Computed values

Formula	Symmetry	System	Theory	Result	measured
Li₄BeZnGe₂	R3m	-	r2SCAN meta-GGA	magnetization M 0.00 μ_B/atom	-
Eu₂HF₃	P-62m	-	r2SCAN meta-GGA	ρ_calc 6.86 g cm⁻³; signed distance to the hull of all other phases (positive above) 18 meV atom⁻¹; cohesive energy (E_coh) 4.78 eV atom⁻¹	-
SrPt₂Bi₂	P2₁/m	-	r2SCAN+rVV10	atomic volume 25.2 Å3/atom	-
CeFe₈Si₄	I4/mmm	-	r2SCAN meta-GGA	ρ_calc 6.89 g cm⁻³; cohesive energy (E_coh) 4.86 eV atom⁻¹; density of states at the Fermi energy 0.69 per eV per atom	-
NbTe₂Br₆	P-1	-	HSE06 hybrid DFT	calculated band gap 1.29 eV	-
K2Cu2Zr3Se8	C2/m	-	DFT (PBE)	magnetization M 0.00 μ_B/atom	-
AcSbSiO₆	P312	-	r2SCAN meta-GGA	ΔHf -2.71 eV atom⁻¹	-
KClO₄	P4₁2₁2	spin-paired calculation	r2SCAN meta-GGA	atomic volume 14.7 Å3/atom	KClO4 (Pnma): volume 14.80 Å³/atom (120 K, diffraction)